| Crystal | Symmetry | System | Method | Remark | K_0 [GPa] | observed |
|---|---|---|---|---|---|---|
| Cs3KCl4 | No. 221 | - | PBEsol | - | 15 | - |
| VZn3 | No. 221 | at 4 gigapascals | PET-OMAD-S (machine-learned potential) | - | 142 | - |
| SrHgO2 | R-3m | - | PBEsol | - | 62 | - |
| NbSiC2 | R3m | - | PBEsol | - | 201 | - |
| PtS | No. 131 | - | PET-OMAD-S (machine-learned potential) | - | 135 | - |
| cubic KTaO3 | - | - | PET-OMAD-S (machine-learned potential) | - | 193 | bulk modulus 235 GPa (cubic perovskite, adiabatic) |
| PbMgSe2 | R-3m | - | PBEsol | - | 59 | - |
| Ti2TaC2N | No. 164 | - | PBEsol | - | 299 | - |
| rutile SnO2 | - | - | PBEsol | - | 190 | bulk modulus 218 GPa (rutile, K' assumed 7) |
| CaLa | No. 123 | - | LDA | - | 26 | - |
| CoAl5 | No. 10 | - | PBEsol | - | 112 | - |
| WVC2 | No. 164 | - | PBEsol | - | 346 | - |
| Rb2ClF | P4/mmm | - | PBEsol | - | 20 | - |
| ZnSe | - | - | PBEsol | - | 66 | bulk modulus 62.4 GPa (zincblende) |
| W2AgPt | Pmm2 | - | PBEsol | - | 272 | - |
| Ba2SrAl3Ge3H3 | R3 | - | PBE | - | 47 | - |
| C15 LaRh2 | Fd-3m | - | r2SCAN | - | 146 | - |
| Cs3KF4 | No. 221 | - | PET-OMAD-S (machine-learned potential) | - | 24 | - |
| rock-salt YAs | - | - | PET-OMAD-S (machine-learned potential) | - | 85 | - |
| CaLi | No. 221 | - | PBEsol | - | 17 | - |
| TiSiC2 | P-4m2 | -2% biaxial strain in the (110) plane | PBEsol | - | 205 | - |
| Pt | - | at 5 gigapascals | PBEsol | - | 317 | Pt (fcc, Fm-3m) at ambient pressure: bulk modulus 282.7 GPa (300 K) |
| TiAlN2 | No. 122 | - | PET-OMAD-S (machine-learned potential) | - | 194 | - |
| PdMg | No. 123 | - | SevenNet-0 (machine-learned potential) | doubtful: it relaxed to a cell whose proportions differ from the given one's by over 8% | 93 | - |
| BAsO4 | No. 82 | in the unit cell of BPO4 | PET-OMAD-S (machine-learned potential) | - | 73 | BAsO4 (I-4): bulk modulus 49 GPa (powder, high-pressure X-ray diffraction) |
| HfZrGeSi | No. 123 | - | MACE-MPA-0 (machine-learned potential) | - | 109 | - |
| Al | - | at 3 gigapascals | PET-OMAD-S (machine-learned potential) | - | 91 | Al (fcc, Fm-3m) at ambient pressure: bulk modulus 76 GPa |
| Li2AgPb | F-43m | - | PBEsol | - | 48 | - |
| InP | - | (110)-plane biaxial strain: +1% | PBEsol | - | 63 | unstrained InP (F-43m): bulk modulus 72.47 GPa |
| L12 LiAl3 | - | - | PBEsol | - | 68 | - |
| Sc4Ni3PdSb4 | No. 215 | - | PBEsol | - | 114 | - |
| AuPd2In | P-3m1 | on the lattice of AuAg2In | PET-MAD-S 1.6 (machine-learned potential) | - | 89 | - |